When a (100) slab of stishovite (SiO2) (4.2 Å film) is calculated with PBEsol+D3(BJ), the computed energy gap is 4.73 eV. As measured, bulk SiO2 (P42/mnm) has an optical gap of 8.75 eV (single crystal, 290 K, optical absorption threshold). We ran PBE on ordered Sc0.6Al0.4N (Immm) and found that its computed energy gap is 0.51 eV. We ran PBE0@PBE on the (110) surface of AlB2P3 (Cmc21) (5.2 Å film) and found that its computed energy gap is 2.26 eV. We ran PW91 on ordered MgSn0.5Ge0.5N2 (Pc) and found that its computed energy gap is 1.72 eV. We ran HSE06+D3(BJ) on ordered Hf0.5Zr0.5Si0.5Ge0.5O4 (I-4) and found that its computed energy gap is 6.01 eV. We ran PBE+D3(BJ) on an ultrathin sheet of CuC2N2S2 (P-1) (2 layers) (remark: not the ground state; doubtful: the gap is so narrow that the bands may be crossed or inverted) and found that its computed energy gap is 0.04 eV. Measurements on CuC2N2S2 (P-1) find an optical gap of 1.3 eV (give or take 0.1, at an unstated temperature, by diffuse reflectance, on a powder). When Zn3SSe2 (Cmc2_1) is calculated with HSE06@PBE, the computed energy gap is 2.74 eV. We ran PBEsol0 on BiNbO4 (Pmn21) and found that its computed energy gap is 3.85 eV. In the lab, BiNbO4 (phase not stated) shows a band gap of 3.5 eV. We ran r²SCAN on rutile MgF2(101) surface (10.3 Å film) and found that its computed energy gap is 7.05 eV. As measured, bulk MgF2 (P42/mnm) has a band gap of 12.4 eV (reflectance). When the (100) surface of Pb5Se4Te (C2/m) (6.3 Å film) is calculated with HSE06@PBE, the computed energy gap is 1.03 eV. We ran r²SCAN on VMnO4 (Cmcm) and found that its computed energy gap is 0.00 eV. We ran LDA on WSSe (P-3m1) and found that its computed energy gap is 0.67 eV. As measured, WSSe (P3m1) has an optical gap of 1.84 eV (film, 1 layer, photoluminescence band centre). When D022 TiAl3 (I4/mmm) is calculated with RPBE, the computed energy gap is 0.00 eV. As measured, TiAl3 (phase not stated) has a band gap of 0 eV (metallic, no gap). When a sheet of 2H-VS2 (P63/mmc) (3 layers) is calculated with LDA, the computed energy gap is 0.00 eV. When an ultrathin sheet of HfSSe (P-3m1) (2 layers) is calculated with HSE03, the computed energy gap is 1.17 eV. We ran HSE06 on a sheet of BiSbTe3 (P2/m) (1 layer) and found that its computed energy gap is 1.19 eV.